Computed values

* C12H10Cl2CdN2O4 (P-1): rVV10 bulk elastic modulus 20 GPa
* Eu2H3I (P-3m1, No. 164): SevenNet-l3i5 (machine-learned potential) bulk elastic modulus 40 GPa
* Al2Rh2Si (P-3m1, No. 164), at the lattice parameters of Co2Al2Si: MACE-MPA-0 (machine-learned potential) bulk elastic modulus 350 GPa
* Ca2TaPt4Si3 (P-4m2): SevenNet-0 (machine-learned potential) bulk elastic modulus 150 GPa
* Zn6NbTa (P4/mmm, No. 123): PBEsol bulk elastic modulus 144 GPa
* Ti2GaAl3 (R-3m): PET-MAD-S 1.6 (machine-learned potential) bulk elastic modulus 107 GPa
* SrCd3Ga2 (P6/mmm): PET-OMat-S (machine-learned potential) (remark: doubtful: it relaxed to a cell whose proportions differ from the given one's by over 8%) bulk elastic modulus 38 GPa
* ZnHgSSe (P63mc, No. 186): PBEsol bulk elastic modulus 62 GPa
* GaTi5 (Cmmm, No. 65): MACE-MPA-0 (machine-learned potential) bulk elastic modulus 113 GPa
* MgAg6Al (P4/mmm): PBEsol bulk elastic modulus 108 GPa
* Ir3FeTa4 (I4/mmm, No. 139): PBEsol bulk elastic modulus 284 GPa
* PuSb (Fm-3m, No. 225): MACE-MPA-0 (machine-learned potential) bulk elastic modulus 48 GPa [measured: bulk modulus 68 GPa]
* Hf2TaZrS8 (P3m1): r2SCAN+rVV10 bulk elastic modulus 40 GPa
* Ti2LaBaS5 (P4/mmm, No. 123): PBEsol bulk elastic modulus 80 GPa
* Sn2TaS6 (R-3, No. 148): rVV10 bulk elastic modulus 37 GPa
* CuCo2Zr3 (P4/mmm, No. 123): MACE-MPA-0 (machine-learned potential) bulk elastic modulus 120 GPa
* CrLaH6 (R-3m, No. 166): PBEsol (remark: not the ground state) bulk elastic modulus 59 GPa
* IrSi2 (Fm-3m): BLYP bulk elastic modulus 147 GPa
* Au2Ca (P6/mmm, No. 191): r2SCAN bulk elastic modulus 68 GPa
* CHN5O3 (Cc, No. 9): rVV10 bulk elastic modulus 16 GPa
* Zn2Cu2RbAs3 (P-4m2, No. 115): PET-OMat-S (machine-learned potential) bulk elastic modulus 37 GPa
* Zr2CoSb (P21/m): PBEsol bulk elastic modulus 132 GPa
* NiZn7Pt (Fmm2, No. 42): r2SCAN bulk elastic modulus 124 GPa
* Zr6SnBi2 (P-62m): PBEsol bulk elastic modulus 112 GPa